DFT results

1. pyrochlore tungstic oxide: r2SCAN, of the electrons alone, at long wavelengths n_max − n_min 0.000, refr. index 2.310; vs measured: WO3 (P21/c): size of the birefringence 0.42 (single crystal, 298 K, maximum birefringence, modified Chaulnes method), refractive index 2.5 (single crystal, 298 K, mean of principal indices, modified Chaulnes method)
2. dimagnesium diborate (space group P21/c, #14): r2SCAN, of the electrons alone, at long wavelengths n_max − n_min 0.062, refr. index 1.639; vs measured: refractive index 1.639 (suanite, at 589 nm, biaxial crystal)
3. GaSI7 (space group Pc, #7): HSEsol, of the electrons alone, at long wavelengths n_max − n_min 0.337, refr. index 2.233
4. UWO6 (space group R-3, #148): r2SCAN+U, of the electrons alone, at long wavelengths n_max − n_min 0.050, refr. index 2.531
5. α-LiAlO2 (space group R-3m): r2SCAN, of the electrons alone, at long wavelengths n_max − n_min 0.048, refr. index 1.705; vs measured: LiAlO2 (phase not stated): refractive index 1.6038 (at 589 nm, least principal value)
6. strontium pyroniobate (space group Ima2, #46): r2SCAN, of the electrons alone, at long wavelengths n_max − n_min 0.066, refr. index 2.143; vs measured: Sr2Nb2O7 (Cmc21): refractive index 2.17 (at 589 nm, greatest principal value)
7. ScIn(OCN)2(OH)4 (space group P1, #1): HSE06, of the electrons alone, at long wavelengths n_max − n_min 0.190, refr. index 1.570
8. AuGaS2 (space group Ibam, #72): HSEsol, of the electrons alone, at long wavelengths n_max − n_min 0.573, refr. index 2.497
9. 27R-SiC (space group R3m): r2SCANh, of the electrons alone, at long wavelengths n_max − n_min 0.051, refr. index 2.527; vs measured: SiC (6-layer polytype, P63mc): size of the birefringence 0.043 (at 589 nm, Thibault's sodium-light value); SiC (moissanite, P63mc): refractive index 2.69 (single crystal)
10. ScGaO3 (space group R3c, #161): r2SCAN, of the electrons alone, at long wavelengths n_max − n_min 0.049, refr. index 2.067
11. Sr2MgAs2 (space group Cmc21, #36): HSEsol, of the electrons alone, at long wavelengths n_max − n_min 0.044, refr. index 2.719
12. Na11LiAl4F24 (space group R-3): r2SCAN, of the electrons alone, at long wavelengths n_max − n_min 0.002, refr. index 1.358
13. Zr7TiNb8O24N8 (space group P1, #1): HSE06, of the electrons alone, at long wavelengths n_max − n_min 0.226, refr. index 2.524
14. NaAu3Ga4S8 (space group C2): r2SCANh, of the electrons alone, at long wavelengths n_max − n_min 0.513, refr. index 2.258
15. LiYMgMoN4 (space group Pc, #7): r2SCAN, of the electrons alone, at long wavelengths n_max − n_min 0.124, refr. index 2.344
16. SrGa2As2O (space group Pmn21): r2SCANh, of the electrons alone, at long wavelengths n_max − n_min 0.427, refr. index 2.709